Computed values

r²SCAN run on CuBiW₂O₈ (P1), vanadium dopant on a W site (site 2 of 2), substituted fraction x = 1/8 (remark: doubtful: the cells may differ in a second way, such as a distortion that only some of them made, so their differences needn't come from the stated change) finished: calculated widest gap near the Fermi level = 0.856 eV, calculated gap between filled and empty levels = 0.000 eV; vs measured: undoped CuBiW2O8 (P1): band gap 1.8 eV (powder, UV-visible absorption)
GGA-PBEsol run on ZnVF₅ (C2/c) finished: calculated widest gap near the Fermi level = 3.414 eV, calculated gap between filled and empty levels = 0.054 eV
DD-PBE0+SOC run on Cd₅ZnSTe₅ (Pmm2) finished: calculated widest gap near the Fermi level = 0.889 eV, calculated gap between filled and empty levels = 0.889 eV
WC run on zinc-blende CdTe, Nb dopant on a Cd site, 6.25% Nb doping (remark: doubtful: the moment doesn't fit the electron count, so bands are partly filled on this k-mesh) finished: calculated widest gap near the Fermi level = 0.726 eV, calculated gap between filled and empty levels = 0.000 eV; vs measured: undoped CdTe (cubic, F-43m): band gap 1.44 eV (direct)
DD-r²SCANH run on SnGe2SiSe8 (P2), Al substituting for Ge (site 2 of 2), 1 in 8 (remark: doubtful: the k-mesh, or the interpolation on it, may be too coarse) finished: calculated widest gap near the Fermi level = 2.300 eV
MS0 run on ordered Ga₀.₆Al₀.₄As₀.₆Sb₀.₄ (C2), Ge dopant on an As site (next to 4 Al), substituted fraction x = 1/9 finished: calculated widest gap near the Fermi level = 0.610 eV, calculated gap between filled and empty levels = 0.000 eV
HSE run on FrMnBr3 (P63/mmc), neutral Fr vacancy, 30-atom cell (remark: not the ground state) finished: calculated widest gap near the Fermi level = 3.392 eV, net spin moment of the cell = 29 μB, largest spin moment on one atom = 4.499 μB
DD-r²SCANH run on LiHg₂TlS₄ (I-42m) finished: calculated widest gap near the Fermi level = 1.471 eV, calculated gap between filled and empty levels = 1.471 eV
GW (G0W0 from r²SCAN) run on BaMnZnF6 (P312) finished: calculated widest gap near the Fermi level = 6.026 eV, calculated gap between filled and empty levels = 6.026 eV
GGA-PBEsol run on ZrF₄ (I4₁/amd), Ti dopant on a Zr site, substituted fraction x = 1/8 finished: calculated widest gap near the Fermi level = 4.024 eV, calculated gap between filled and empty levels = 4.024 eV
TASK run on černýite (Cu₂CdSnS₄), Ca dopant on a Cu site, 12.5% Ca doping finished: calculated widest gap near the Fermi level = 1.036 eV, calculated gap between filled and empty levels = 0.000 eV; vs measured: undoped Cu2CdSnS4 (tetragonal, I-42m): band gap 1.38 eV
PBE0 run on Ca₆Si₂O (P2₁/c) finished: calculated widest gap near the Fermi level = 1.441 eV, calculated gap between filled and empty levels = 1.441 eV
HSE run on fergusonite YNbO₄ (C2/c), Al dopant on a Nb site, substituted fraction x = 1/4 finished: calculated widest gap near the Fermi level = 3.276 eV, calculated gap between filled and empty levels = 1.664 eV, net spin moment of the cell = 2 μB, largest spin moment on one atom = 0.725 μB; vs measured: undoped YNbO4 (monoclinic fergusonite, C2/c): band gap 4.55 eV (powder, UV-vis diffuse reflectance)
GGA-PBEsol run on YSc₂AlN₄ (R-3m), neutral N vacancy defect (next to 3 Sc and 3 Y), 32-atom supercell finished: calculated widest gap near the Fermi level = 0.363 eV, calculated gap between filled and empty levels = 0.000 eV
HSE run on Y₂HfO₅ (C2/c), Ta dopant on a Hf site, substituted fraction x = 1/4 finished: calculated widest gap near the Fermi level = 4.250 eV, calculated gap between filled and empty levels = 1.718 eV, net spin moment of the cell = 1 μB, largest spin moment on one atom = 0.437 μB
r²SCAN run on SiAs₂, sheet finished: calculated widest gap near the Fermi level = 1.755 eV, calculated gap between filled and empty levels = 1.755 eV
HSE run on Ga₅AlP₂As₄ (Pmm2) finished: calculated widest gap near the Fermi level = 1.994 eV, calculated gap between filled and empty levels = 1.994 eV
GW (G0W0 from r²SCAN) run on β-NaFeO2-type MgSiN₂, Ge dopant on a N site (site 2 of 2), substituted fraction x = 1/16 finished: calculated widest gap near the Fermi level = 2.112 eV, calculated gap between filled and empty levels = 1.696 eV; vs measured: undoped MgSiN2 (wurtzite-type superstructure, orthorhombic, Pna21): band gap 5.6 eV (powder, X-ray absorption and emission spectroscopy)
PBEsol+U run on chalcopyrite MgSiAs₂, Fe dopant on a Si site, substituted fraction x = 1/8 finished: calculated widest gap near the Fermi level = 0.558 eV, calculated gap between filled and empty levels = 0.000 eV; vs measured: undoped MgSiAs2 (I-42d): band gap 1.83 eV
HSE12 run on CaTlI3, Hg substituting for Tl in a sheet, 1 in 6 finished: calculated widest gap near the Fermi level = 2.034 eV, calculated gap between filled and empty levels = 1.278 eV, net spin moment of the cell = 1 μB, largest spin moment on one atom = 0.407 μB
HSE run on Ba₂OsHO₆ (Cm), La dopant on a Ba site, substituted fraction x = 1/10 (remark: not the ground state; doubtful) finished: calculated widest gap near the Fermi level = 1.075 eV
optPBE-vdW run on Ag2HgSe2 (C2/m), neutral F interstitial, 35-atom cell finished: calculated widest gap near the Fermi level = 0.727 eV, calculated gap between filled and empty levels = 0.000 eV
HSE run on CuAu-ordered CuInS₂ (P-4m2), Si dopant on an In site, substituted fraction x = 1/8 finished: calculated widest gap near the Fermi level = 1.115 eV, calculated gap between filled and empty levels = 0.000 eV; vs measured: undoped CuInS2 (chalcopyrite, I-42d): band gap 1.53 eV
HSE run on VSe₂H, neutral H vacancy defect in a sheet, 48-atom supercell finished: calculated widest gap near the Fermi level = 1.485 eV, calculated gap between filled and empty levels = 1.485 eV, net spin moment of the cell = 1 μB, largest spin moment on one atom = 0.401 μB